Simulation summary

* Pd-Ag compound Pd4Ag3 (I4/mmm), on the lattice of Au4Ag3: HSE calculated energy band gap 0.00 eV
* corundum-type indium sulphide: r2SCAN0 calculated energy band gap 2.41 eV [experimental value: In2S3 (I41/amd): band gap = 2.1 eV]
* ZnNi2AuN (P4/mmm), on the lattice of MgNi2AuN: r²SCAN total magnetic moment per atom 0.00 μB per atom
* Ir2Si (iridium silicide) (P-62m): mBEEF DOS within ~0.2 eV of EF 0.859 states/eV per atom
* hexagonal dilithium peroxide, +1.6% biaxial strain in the (0001) plane: LDA V/N 7.9 Å³ per atom [experimental value: unstrained LiO (P63/mmc): volume = 8.37 Å³/atom (diffraction)]
* Ti-Cu compound Ti5Cu (Cmmm): r²SCAN (remark: without LO-TO splitting) highest-frequency Γ mode without LO–TO splitting 262 cm^-1
* Mg3ZnO4 (P-43m), at 16 GPa: GGA-PBEsol lowest zone-center optical phonon frequency (negative if imaginary) 167.9 cm^-1, directionally averaged lattice thermal conductivity κL at 300 K 33.65 W/m·K, κl,avg (300 K, no isotope scattering) 35.96 W/m·K
* La-Cu compound LaCu (R-3m): vdW-DF2 V/N 28.4 Å³ per atom